DFT results

At the r²SCAN level, CsScF4 [#189] shows a modulus of rigidity of 15 GPa and a modulus of elasticity of 38 GPa.

At the r²SCAN level, HfTi3N4 [#194] shows a mean atomic volume of 10.1 Å3/atom.

According to r²SCAN, ScTi4N4 [#15] has a total magnetic moment per atom of 0.00 μ_B/atom.

According to r²SCAN, NaIrCdH6 [#216] has a crystal density of 5.78 g/cm3 and a cohesive energy of 2.69 eV/atom.

At the r²SCAN level, a neutral N vacancy in Hf6ON2 [P-31m] (N-rich) shows a defect formation energy of 3.48 eV.

According to r²SCAN, a neutral copper vacancy in Ti4CuAu3 [#129] (Cu-rich limit) has a defect formation energy of 1.25 eV.

At the r²SCAN level, Sc3InO2 [#59] shows a total magnetic moment per atom of 0.00 μ_B/atom.

According to r²SCAN, Cs2HfTa3O9F3 [#198] has a modulus of rigidity of 59 GPa and a modulus of elasticity of 147 GPa.

According to r2SCAN+U, SrLa15Ni8O24F16 [#1] has a crystal density of 6.46 g/cm3 and an E_compound − E_competing phases of 114 meV atom⁻¹.

At the HSE level, Mg3Zn15Ge2F40 [#1] shows a mean atomic volume of 12.0 Å3/atom.

At the r2SCAN+rVV10 level, V4Re2Si4O25 [#2] shows a modulus of rigidity of 12 GPa and a modulus of elasticity of 32 GPa.

According to GGA-PBEsol, the (061) surface of HfIn [#63] has an E_surf of 1.35 J m-2.

At the HSE level, NiAs-type MgTe shows a calculated minimum direct band gap of 2.82 eV and a calculated fundamental gap including spin–orbit effects of 1.25 eV. Measurements on MgTe (F-43m) find a band gap of 3.6 eV. Measurements on MgTe (zincblende, F-43m) find a band gap of 3.4 eV (direct, low temperature).

According to HSE06+D3, NaLiCdSnS4 [#10] has a total magnetic moment per atom of 0.00 μ_B/atom.

According to r2SCAN+U, Fe11Ti(PO4)8 [#2] has a crystal density of 3.87 g/cm3 and an E_compound − E_competing phases of 21 meV atom⁻¹.

According to r²SCAN, Zn16(O2)2(OH)15F13 [P1] has a modulus of rigidity of 39 GPa and a modulus of elasticity of 105 GPa.